Calculated properties

the Nb-Ir-Pd compound Nb3IrPd2 (P4/mmm) was studied in DFT-PBEsol, where its lowest q = 0 optical phonon frequency ν_opt (minus sign if imaginary) equals 75.41 1/cm.
Within DFT-PBEsol, VMoN (P4/nmm) is found to have a density of states within about 0.2 eV of the Fermi energy of 0.555 states/eV per atom.
TiO2(B) (C2/m) was studied in rigid-ion Morse (force field) (remark: doubtful: it relaxed to a cell whose proportions differ from the given one's by over 8%), where its atomic volume equals 12.3 Å^3/atom. In experiments on TiO2 (P42/mnm), the volume is 10.39 Å³/atom (diffraction).
SnPb3SeTe3 (R3m) was studied in AM05, where its theoretical Eg equals 0.43 eV.
Within DFT-PBEsol, the Ti-Al-Cu compound TiAlCu2 (P4/nmm) is found to have a density of states within about 0.2 eV of the Fermi energy of 0.594 states/eV per atom, a G_Hill of 42.66 GPa, a modulus of elasticity (Hill average) of 116.2 GPa, a second-order elastic constant C11 of 164.6 GPa, a second-order elastic constant C12 of 122.0 GPa and a second-order elastic constant C13 of 136.0 GPa.
ordered Ge0.125Si0.875 (Cm) was studied in r²SCAN0, where its theoretical Eg^dir equals 2.255 eV.
Li2BaSiO4 (I-42m) was studied in HSE06+BSE, where its binding energy Eb of the lowest-energy direct exciton equals 0.677 eV, its energy of the lowest optically active exciton equals 5.795 eV and its refractive index at 589 nm including excitonic effects equals 1.842.
tantalum vanadium carbide (TaV2C2) (R-3m) was studied in hybrid DFT (HSE06), where its density of states within about 0.2 eV of the Fermi energy equals 0.366 states/eV per atom, its G_Hill equals 147.7 GPa, its modulus of elasticity (Hill average) equals 375.6 GPa, its second-order elastic constant C11 equals 533.6 GPa, its second-order elastic constant C12 equals 130.2 GPa and its second-order elastic constant C13 equals 163.4 GPa.
the Nb-Rh compound NbRh (P4/mmm) (-0.8% equibiaxial strain in (100)) was studied in DFT (r2SCAN), where its lowest q = 0 optical phonon frequency ν_opt (minus sign if imaginary) equals 156.5 1/cm.
FeIr7 (Fm-3m) was studied in HISS (remark: not the ground state; without LO-TO splitting), where its highest Γ-point phonon frequency equals 220 1/cm.
Within GW (G0W0 from HSE06), aluminum niobium oxide (AlNbO4) (Pnc2) is found to have a theoretical Eg^dir of 5.742 eV.
the Ru-Al compound RuAl (P2_13) was studied in rev-vdW-DF2, where its theoretical Eg equals 0.00 eV. When RuAl (Pm-3m) is measured, the band gap is 0 eV (metallic, no gap).